Simulation summary

Formula, Space group, Case, Functional, Average volume per atom [Å3/atom], expt.
CuHf3Ru2, No. 123, -, GGA-PBEsol, 16.5, -
CdHg3ZnSe5, R3m, -, Stillinger-Weber (force field), 26.8, -
N2VY, No. 166, -, PET-OMAD-S (machine-learned potential), 10.8, -
CoMnSnTi, No. 216, "biaxial ε∥ = +1.5%, (001) plane", PET-OMat-S (machine-learned potential), 14.3, -
HfZr4, Immm, +1% biaxial strain in the (010) plane, HSE, 23.4, -
Na4BaAs2, R-3m, -, SG4, 26.6, -
ordered In0.25Ga0.75As0.5Sb0.5, No. 38, pressure: 8 GPa, r²SCAN, 24.4, -
Nb3Ta2V, No. 166, -, HSE, 17.5, -
ordered In0.5Al0.5Sb, No. 160, -0.8% uniaxial strain parallel to [11-20], GGA-PBEsol, 31.7, -
Al2MgNi, No. 63, -, N12, 15.2, -
Pd8Ag, I4/mmm, -, SevenNet-l3i5 (machine-learned potential), 15.8, -
BaIn5, No. 191, -, LDA, 27.1, -
As2BaCu4, No. 166, -, HSE, 18.2, volume 18.09 Å³/atom (diffraction)
MgOF, C2/m, -, SevenNet-0 (machine-learned potential), 10.1, -
CoGaRuTi, No. 216, -, HSE, 12.9, -
Nb5Ni, No. 65, pressure: 5 GPa, r²SCAN, 16.3, Nb5Ni (Fd-3m) at ambient pressure: volume 16.44 Å³/atom (diffraction)
Br6CsLiSn, No. 149, -, HSE, 38.8, -
NiPtSb2, P-3m1, -, r²SCAN-L, 19.3, -
ordered Sn0.4Si0.2Ge0.4, No. 160, pressure: 2 GPa, GGA-PBEsol, 25.9, -
AgZr4InC2, P-6m2, -, r²SCAN+rVV10, 17.7, -
VAu, P4/mmm, -, PET-OMat-S (machine-learned potential), 15.7, -
La6MnN2Zn, No. 139, -, GGA-PBEsol, 23.2, -
ordered Mg0.25Cd0.75S0.5Se0.5, No. 160, -, r²SCAN, 26.4, -
C2Hf3N, No. 164, -, vdW-DF-C09, 12.1, -